HSE run on PbGe2S3 (Cmc21) finished: calculated E_g = 1.5 eV
PBEsol with the coupling to phonons run on Ti2NbIn (Fm-3m) finished: electronic heat capacity coefficient γ_el = 11.26 mJ/(mol K²)
r²SCAN run on tantalum oxyphosphate (P21/c) finished: calculated minimum vertical gap between the valence and conduction bands = 4.21 eV
HSE run on GeAs2S (Pmmn) finished: calculated E_g = 0.5 eV
PBEsol with the coupling to phonons run on CaAlSi (I41md) finished: electronic heat capacity coefficient γ_el = 5.92 mJ/(mol K²)
GGA-PBEsol run on hafnium tin carbide MAX phase finished: net spin moment = 0.0 Bohr magnetons per atom
HSE run on Cd2Sb3I (C2/c) finished: calculated E_g = 1.4 eV
r2SCAN, of the electrons alone, at long wavelengths run on potassium tetrafluoroaluminate (Cmcm) finished: real part of the refractive index = 1.373, Δn = 0.010
HSE run on Ba2O (Ibam) finished: formation enthalpy = -1.8 eV per atom
r²SCAN run on Li2SbO(BO3) (Cc) finished: calculated minimum vertical gap between the valence and conduction bands = 4.14 eV
r2SCAN+rVV10 run on BaMgSi (P4/nmm) finished: formation enthalpy = -0.5 eV per atom
r2SCAN+rVV10 run on CsLi2BAs2 (I4/mmm) finished: formation enthalpy = -0.5 eV per atom
PBEsol, harmonic run on Hf3IrAu2Al3 (P-62m), element: Au finished: PBEsol frequency of the lowest zone-center optical mode (imaginary given as negative) = 95 cm-1, PBEsol wavenumber of the highest mode at q = 0 with no LO-TO correction = 371 cm-1, minimum phonon wavenumber over wave vectors that double the unit cell (DFT-PBEsol, negative when imaginary) = 60 cm-1, PBEsol frequency of the most unstable phonon mode (negative, or 0 if no mode is unstable) = 0 cm-1, maximum lattice vibrational frequency at the PBEsol level = 374 cm-1, average phonon frequency (PBEsol) = 169 cm-1
r2SCAN+rVV10 run on BaCdBi2 (I4/mmm) finished: net spin moment = 0.0 Bohr magnetons per atom
r²SCAN run on R-niobium pentoxide finished: calculated E_g = 2.7 eV [lab value: Nb2O5 (phase not stated): band gap = 3.4 eV (n-type)]
r²SCAN run on Cd3AsSeCl (Cm) finished: mean effective mass m* of the heavier charge carrier = 0.45 m_0
r²SCAN run on Ca2SbO3(OH)3 (Cm) finished: maximum electromechanical coupling coefficient k_t² = 34.9 %, maximum longitudinal piezoelectric strain coefficient = 16.8 pC/N, maximum longitudinal piezoelectric constant e_33 = 2.07 C/m², maximum e31,f = 0.22 C/m², g_33,max = 182.5 mV m/N, maximum energy harvesting figure of merit e31,f²/ε = 0.7 GPa
r2SCAN+rVV10 run on Y4HgCl12 (C2/m) finished: density = 3.86 g cm⁻³, cohesive energy per atom = 4.52 eV per atom
r²SCAN run on B2 TiRu (Pm-3m) finished: imaginary part of the interband dielectric function averaged over 800–2500 nm = 15.4, mean absorption cross section per unit volume of a small sphere in water at wavelengths from 700 to 1350 nm = 2.7 μm² per μm³, mean absorption cross section per unit volume of a small sphere in water at wavelengths from 400 to 700 nm = 6.3 μm² per μm³
r²SCAN run on Sr2MgSi2 (P4/mbm) finished: calculated E_g = 0.0 eV
DD-r2SCANH with spin-orbit coupling run on SrAu2O4 (I41/a) finished: DD-r2SCANH minimum direct gap minus fundamental gap = 0.00 eV
r2SCAN+U+rVV10 run on V2OBr4 (C2/m) finished: volume = 24 Å³/atom
HSE run on bismuth triborate (R3) finished: volume = 13 Å³/atom [lab value: BiB3O6 (C2): volume = 11.13 Å³/atom (diffraction)]
r²SCAN run on Cs2U2O7 (C2/m) finished: density = 6.48 g cm⁻³, ΔE vs. competing phases = 7 meV per atom, cohesive energy per atom = 5.96 eV per atom